Ir₃CoLa₂B₄C₂ (P4̄m2) by BEEF-vdW (remark: doubtful: it includes the strain energy of another functional's geometry) -> energy relative to the C222 ordering -2.526 meV atom⁻¹
B₅N₄As (Imm2) by PET-MAD-S 1.6 (machine-learned potential) -> formation energy per atom -0.6 eV per atom
Hf₂SnSrO₆ (P4/mmm) by rev-vdW-DF2 (remark: doubtful) -> conduction-band effective mass 0.88 m_e
AgNiB₂Br₈ (P3̄m1) by LDA+U -> net magnetic moment μ 0.1 μB per atom
HfZrPb₂O₆ (P4mm) by r²SCAN -> hole eff. mass (directional harmonic avg.) 0.608 m_e
GaInCl₆ (C2) by r2SCAN+D3(BJ) -> formation energy per atom -1.4 eV per atom
PdTa₅ (P4/mmm) by PET-OMAD-S (machine-learned potential) (remark: without LO-TO splitting) -> highest optical phonon frequency at Γ 173 cm-1
Cu₂Ag₂EuBaGe₄ (C222), under uniaxial strain of +2% in the [001] direction by HSE06 -> spin polarization ratio near the Fermi energy 1.75 %, maximum site-projected spin moment 6.946 Bohr magnetons
Pd₄NbTi (C2/m), constrained to the TiVPd₄ lattice by r²SCAN -> Debye temperature from elastic constants 344.8 K
Pt₅Yb (Cm) by rVV10 -> DOS within ~0.4 eV of E_F 3.029 states/eV per atom
FeB (Cmcm), +0.5% uniaxial strain along [010] by PBEsol -> unit-cell parameter a 2.835 angstrom, unit-cell parameter b 7.433 angstrom, c 2.948 angstrom, mass per unit volume 7.129 g/cm^3, average nearest-neighbor distance 1.963 angstrom, d_min(B–first shell) 1.817 angstrom [experiment: FeB (Cmcm): a = 2.951, b = 7.564, c = 2.953 Å (powder, X-ray diffraction, on the paper's own axes); unstrained FeB (Pnma): density = 6.706 g/cm³ (X-ray)]
Fe₇Pd₃ (C2/m), alternating spin-up and spin-down (010) planes by HSE06 -> DOS within ~0.4 eV of E_F 0.426 states/eV per atom, maximum site-projected spin moment 3.454 Bohr magnetons
cinnabar (HgS), ε_biax = -0.75% in the (112̄0) plane by rev-vdW-DF2 -> energy difference ΔE with respect to the unstrained lattice 0.420 meV atom⁻¹, average in-plane normal stress (+ tensile, − compressive) -0.365 GPa
La3SnN2 (I4/mmm) by MACE-MPA-0 (machine-learned potential) -> min. optical phonon freq. at Γ (imag. as negative) 57.18 cm-1
SBr₃ (Cm) by TASK (remark: doubtful) -> conduction-band effective mass 2.30 m_e
Pd₂La (Fd3̄m) by LDA -> DOS within ~0.2 eV of E_F 0.503 states/eV per atom
GaCuBeSe₃ (Cc) by r²SCAN -> computed bandgap 1.3 eV
Ta₅Sb (Cmmm) by LDA -> mean atomic volume 18 Å3/atom
GaNi₄Mn₄Nb₄Si₃ (P4̄3m) by PBEsol -> DOS within ~0.4 eV of E_F 0.911 states/eV per atom, spin polarization ratio near the Fermi energy 5.70 %, maximum site-projected spin moment 0.472 Bohr magnetons
Rb₂TeO₂F₄ (I4/m), under uniaxial strain of -1.5% in the [100] direction by r²SCAN -> reflectivity R(λ = 589 nm) 4.565 %, index of refraction n for 589 nm light 1.543, Im(ñ) at 589 nm 0.000, index of refraction n for 193 nm light 1.892, Im(ñ) at 193 nm 0.128
NiAu₃W (C2/c) by r²SCAN -> DOS within ~0.2 eV of E_F 0.651 states/eV per atom
SiAsS₃ (C2/m) by vdW-DF-cx -> hole eff. mass (directional harmonic avg.) 1.306 m_e
Au₅PtMnFe (Pmm2) by r²SCAN -> net magnetic moment μ 1.0 μB per atom
ZrHf₃O₂ (C2/m) by HSE06 -> mean atomic volume 15 Å3/atom